Simulation summary

We ran r2SCAN on Ga2AlP2N (Cm) (remark: without LO-TO splitting) and found that its highest optical phonon frequency at Γ is 677 cm^-1.

In the lab, unstrained BiNbO4 (Pnna) shows a highest zone-centre phonon of 894 cm⁻¹ (powder, Raman scattering at room temperature). We ran LC-ωPBE on bismuth niobate (C2/c, monoclinic) ((001) plane strained biaxially by +2%, remaining dimensions unchanged) (remark: without LO-TO splitting) and found that its highest optical phonon frequency at Γ is 788 cm^-1.

When AlCrO2Cl2 (Pmm2, orthorhombic) is calculated with r2SCAN+D3(BJ) (remark: without LO-TO splitting), the highest optical phonon frequency at Γ is 709 cm^-1.

Experiment gives CBrN (Pmmn) at ambient pressure a highest zone-centre phonon of 2190 cm⁻¹ (polycrystal, 78 K, Raman). We ran PET-OMat-S+D3(BJ) (machine-learned potential) on CBrN (Pmmn, orthorhombic) (P = 6 GPa) (remark: without LO-TO splitting) and found that its highest optical phonon frequency at Γ is 2239 cm^-1.

We ran PBEsol on HgZn3Se4 (R3m, rhombohedral) (remark: without LO-TO splitting) and found that its highest optical phonon frequency at Γ is 231 cm^-1.

We ran r2SCAN on MnAu2 (Immm, orthorhombic) (remark: without LO-TO splitting) and found that its highest optical phonon frequency at Γ is 177 cm^-1.

We ran PBEsol on Hg5S2Se3 (R3m, rhombohedral) (remark: without LO-TO splitting) and found that its highest optical phonon frequency at Γ is 267 cm^-1.

When LuSbI6 (C2) (+2% biaxial strain in the (001) plane) is calculated with HSE06+D3(BJ) (remark: without LO-TO splitting), the highest optical phonon frequency at Γ is 162 cm^-1.

When Cd3Hg2Se5 (I-4m2) is calculated with Stillinger-Weber (force field) (remark: without LO-TO splitting), the highest optical phonon frequency at Γ is 255 cm^-1.

When Tl3Cd2Cl7 (I4/mmm) is calculated with optB88-vdW (remark: without LO-TO splitting), the highest optical phonon frequency at Γ is 253 cm^-1.

We ran PET-MAD-S 1.6 (machine-learned potential) on Cs3LuBrCl5 (P1) (remark: without LO-TO splitting) and found that its highest optical phonon frequency at Γ is 255 cm^-1.

When AcHgO6I (P312, trigonal) ((0001) plane strained biaxially by -1.5%) is calculated with r2SCAN+D3(BJ) (remark: without LO-TO splitting), the highest optical phonon frequency at Γ is 723 cm^-1.

When YAu2As2 (P-3m1, trigonal) is calculated with HSE06 (remark: without LO-TO splitting), the highest optical phonon frequency at Γ is 185 cm^-1.

When HfZrNiS4 (Cm, monoclinic) ((001) plane strained biaxially by +2%, remaining dimensions unchanged) is calculated with r2SCAN (remark: without LO-TO splitting), the highest optical phonon frequency at Γ is 362 cm^-1.

When Ga2Al2P3Sb (C2) (at 1.5 GPa) is calculated with r2SCAN (remark: without LO-TO splitting), the highest optical phonon frequency at Γ is 446 cm^-1.

We ran PET-OMat-S (machine-learned potential) on Mg4CuZn (I422, tetragonal) (remark: without LO-TO splitting) and found that its highest optical phonon frequency at Γ is 256 cm^-1.

When FrGaS2 (C2/c, monoclinic) is calculated with PET-MAD-S 1.6+D3(BJ) (machine-learned potential) (remark: without LO-TO splitting), the highest optical phonon frequency at Γ is 385 cm^-1.

We ran SevenNet-0 (machine-learned potential) on Zr2TiCu (P4/mmm, tetragonal) ((100) plane strained biaxially by +2%) (remark: without LO-TO splitting) and found that its highest optical phonon frequency at Γ is 157 cm^-1.

When fluorite-type PtSn2 is calculated with rev-vdW-DF2 (remark: without LO-TO splitting), the highest optical phonon frequency at Γ is 135 cm^-1.

When HfZr2Pd (P4/mmm, tetragonal) is calculated with HSE06 (remark: without LO-TO splitting), the highest optical phonon frequency at Γ is 174 cm^-1.

We ran r2SCAN on Ba2IrZnO6 (Fm-3m, cubic) ((001) plane strained biaxially by -2%) (remark: not the ground state; without LO-TO splitting) and found that its highest optical phonon frequency at Γ is 756 cm^-1.

We ran HSE06 on Ru2PtPd (P4/mmm, tetragonal) (remark: without LO-TO splitting) and found that its highest optical phonon frequency at Γ is 215 cm^-1.

When Sc2AuGa3 (P3m1) is calculated with PBEsol (remark: without LO-TO splitting), the highest optical phonon frequency at Γ is 248 cm^-1.

When MoCu2 (I4/mmm) is calculated with optB88-vdW (remark: without LO-TO splitting), the highest optical phonon frequency at Γ is 219 cm^-1.

When Co4HfNbSi4 (Cmmm, orthorhombic) ([100] axis strained uniaxially by +1.6%) is calculated with PBEsol (remark: without LO-TO splitting), the highest optical phonon frequency at Γ is 547 cm^-1.

We ran PET-OMat-S (machine-learned potential) on Cu2AgB (R3m, rhombohedral) (remark: without LO-TO splitting) and found that its highest optical phonon frequency at Γ is 519 cm^-1.

When NaLiTa2S4 (P-3m1, trigonal) is calculated with r2SCAN (remark: without LO-TO splitting), the highest optical phonon frequency at Γ is 431 cm^-1.

We ran SevenNet-0 (machine-learned potential) on Co2Ge2STe3 (R3m, rhombohedral) (remark: without LO-TO splitting) and found that its highest optical phonon frequency at Γ is 293 cm^-1.

When LaPd2Pt2Ag (Imm2, orthorhombic) (in the unit cell of SrPd2Pt2Ag) is calculated with r2SCAN (remark: without LO-TO splitting), the highest optical phonon frequency at Γ is 253 cm^-1.

We ran HSE06 on BaAu2P4 (I4/mmm, tetragonal) (remark: without LO-TO splitting) and found that its highest optical phonon frequency at Γ is 455 cm^-1.

When LaNi2As2 (I4/mmm, tetragonal) ((001) plane strained biaxially by +1.5%) is calculated with PET-MAD-S 1.6 (machine-learned potential) (remark: without LO-TO splitting), the highest optical phonon frequency at Γ is 225 cm^-1.

We ran HSE06 on In3AlAs2Sb2 (Cmm2) (-1% uniaxial strain along [010]) (remark: without LO-TO splitting) and found that its highest optical phonon frequency at Γ is 314 cm^-1.